LiMgBO3 (C2/c) | PBE0 | computed least direct gap 7.47 eV | density 2.64 g/cm³
Cs2AgAuCl6 (C2/m) | r²SCAN+rVV10 | density 4.52 g/cm³ | energy above competing phases 72 meV/atom | cohesive energy 2.95 eV/atom
monoclinic Ac2 Hf1 Ni1 O6 (No. 14) | DFT (r2SCAN) | volume 13.6 Å³ per atom
LiCeMgHg (F-43m) | DFT (r2SCAN) | largest atomic moment 1.04 μB | magnetisation 0.00 T | size of the spin polarisation at Fermi level 0.0 % | lead of parallel spins over the best other order -4.3 meV per magnetic atom
hexagonal Ba1 Hg1 Sn1 (No. 194) | DFT (r2SCAN) | volume 34.2 Å³ per atom [observed: volume 33.17 Å³/atom (diffraction)]
LiPd2H2 (I4/mmm) | DFT (r2SCAN) | energy of formation -0.28 eV per atom
rhombohedral Au2 Bi1 Cs5 (No. 166) | DFT (PBE) | density 4.59 g/cm³ | energy above competing phases 36 meV/atom | cohesive energy 1.83 eV/atom | states at Fermi level 0.54 per eV per atom
hexagonal Pb2 Rh3 Tl1 (No. 191) | DFT (r2SCAN) | net moment 0.00 μB per atom
rhombohedral Ba3 Fe3 O12 Y2 (No. 146) | a learned potential, on a structure that the potential relaxed and DFT didn't | volume by a learned potential, on a structure that it relaxed and DFT didn't 13.59 Å³ per atom | formation energy by a learned potential, on a structure that it relaxed and DFT didn't -2.622 eV per atom | energy above rivals by a learned potential, on a structure that it relaxed and DFT didn't 77 meV per atom
trigonal Ba2 H2 O1 (No. 164) | r²SCAN+rVV10 | net moment 0.00 μB per atom
tetragonal Ga4 Li2 Ni1 (No. 123) | DFT (r2SCAN) | energy of formation -0.29 eV per atom
hexagonal Ag1 As1 Mn1 (No. 189) | DFT (r2SCAN) | net moment 0.00 μB per atom
tetragonal Bi1 Zr2 (No. 139) | DFT (PBE) | energy of formation -0.33 eV per atom
rhombohedral Be1 F3 Li1 (No. 167) | r²SCAN0 | computed least direct gap 12.01 eV | density 2.66 g/cm³ | energy above competing phases 92 meV/atom
tetragonal B1 Ga2 Pr1 Ru2 (No. 123) | DFT (PBE) | energy of formation -0.59 eV per atom
cubic Au1 Bi1 Ra2 (No. 225) | r²SCAN+rVV10 | bulk modulus 32 GPa
rhombohedral Cl3 H4 N1 (No. 160) | rev-vdW-DF2 | volume 13.7 Å³ per atom
orthorhombic Co2C (No. 58) | DFT (PBE) | net moment 0.67 μB per atom
rhombohedral Cr2 Mg1 S6 V1 (No. 148) | r²SCAN+rVV10 | volume 17.9 Å³ per atom
tetragonal Cl2 O2 Sr2 Zn1 (No. 139) | HSEsol | volume 17.5 Å³ per atom
tetragonal O1 Se1 Zr1 (No. 129) | r²SCAN+D4 | volume 14.9 Å³ per atom
hexagonal Al3 C3 Hf2 N1 (No. 194) | DFT (PBE) | volume 11.6 Å³ per atom
triclinic Cl5 Nb1 (No. 2) | DFT (r2SCAN) | energy of formation -1.52 eV per atom [observed: Cl5 Nb1 (C2/m): formation enthalpy -1.377 eV/atom (298 K)]
tetragonal Br7 Ca2 Rb3 (No. 139) | G0W0 with the Bethe-Salpeter equation (from r²SCAN) | energy of the lowest direct exciton by G0W0 and the Bethe-Salpeter equation 6.42 eV | computed binding energy of the exciton that the optical gap counts 0.83 eV
Tl5Lu3Y2O10 (C2/m) | HSE06+D3 | energy of formation -2.51 eV per atom
NaMnZr2F11 (C2/m) | DFT (PBE) | largest atomic moment 4.22 μB | magnetisation 0.00 T | lead of parallel spins over the best other order -1 meV per magnetic atom
monoclinic K2 O3 Te1 (No. 8) | hybrid DFT (HSE06) | computed least direct gap 4.93 eV | density 3.38 g/cm³ | energy above competing phases 37 meV/atom
monoclinic Cl8 Re1 Sn1 (No. 3) | r²SCAN+rVV10 | volume 25.6 Å³ per atom
Li7U2N6 (Cmmm) | DFT (r2SCAN) | largest atomic moment 0.44 μB | magnetisation 0.00 T | size of the spin polarisation at Fermi level 0.0 % | lead of parallel spins over the best other order -6 meV per magnetic atom
LiCo2O4 (Imma) | r²SCAN+U | energy of formation -1.25 eV per atom
tetragonal I4 Pt1 Rb2 (No. 123) | hybrid DFT (HSE06) | net moment 0.00 μB per atom
orthorhombic Cl1 Cr1 Mn1 Te2 (No. 62) | r²SCAN+rVV10 | energy of formation -0.78 eV per atom